Computed values

| Compound | Space group | System | Theory | Remark | Result | measured |
|---|---|---|---|---|---|---|
| manganese zinc arsenide Mn₂ZnAs₂ | #137 | - | r2SCAN+rVV10 | - | cell volume per atom 20 Å^3/atom | Mn2ZnAs2 (P-3m1): volume 19.13 Å³/atom (diffraction) |
| barium yttrium gallium telluride Ba₂YGaTe₅ | #36 | - | r2SCAN+rVV10 | - | net magnetic moment μ 0.0 Bohr magnetons per atom | - |
| cubic Rb₂KFeF₆ | - | - | DFT-PBE | - | net magnetic moment μ 0.0 Bohr magnetons per atom | - |
| LaSc(BO₃)₂ | #148 | - | DFT-r2SCAN | - | calculated bandgap 5.2 eV | - |
| Mn2RuPd6Pt3 | P-3m1 | - | DFT-r2SCAN | - | heat of formation -0.3 eV/atom | - |
| lithium copper tantalum selenide Li₂CuTaSe₄ | #111 | - | DD-r2SCANH with spin-orbit coupling | - | DD-r2SCANH minimum direct gap minus fundamental gap 0.38 eV | - |
| protactinium vanadium boride PaVB₄ | #65 | - | DFT-r2SCAN | - | heat of formation -0.8 eV/atom | - |
| CaSb₂F₁₂ | #148 | - | DD-r2SCANH with spin-orbit coupling | - | calculated bandgap 11.3 eV | - |
| calcium gold nitride Ca₂AuN | #63 | - | the RPA on formation and cohesion (on PBEsol's orbitals) | - | RPA atomization energy per atom 3.56 eV/atom; RPA-calculated E_form -0.79 eV/atom | - |
| magnesium manganese selenide MgMn₄Se₅ | #194 | - | r2SCAN+rVV10 | - | cell volume per atom 20 Å^3/atom | - |
| Ti₂Ag₃ intermetallic | #139 | spin-restricted | DFT-r2SCAN | - | heat of formation 0.0 eV/atom | - |
| silver rhodium fluoride AgRhF₆ | #132 | - | r2SCAN+rVV10 | the magnetic order is undecided | net magnetic moment μ 0.2 Bohr magnetons per atom | - |
| barium copper scandium sulfide BaCuScS₃ | #63 | - | r2SCAN+rVV10 | - | heat of formation -1.9 eV/atom | - |
| LuGeSe₃ | #148 | - | DD-RSH-CAM with spin-orbit coupling | - | calculated Eg^dir − Eg (DD-RSH-CAM) 0.09 eV | - |
| CeIr₂B₂C | #139 | - | DFT-r2SCAN | - | heat of formation -0.7 eV/atom | - |
| Ca2BiF7 | Imm2 | compare: mixture | DFT-PBEsol | - | V_PBEsol 12.75 Å^3/atom; PBEsol formation enthalpy ΔHf at 0 K -3.287 eV/atom | - |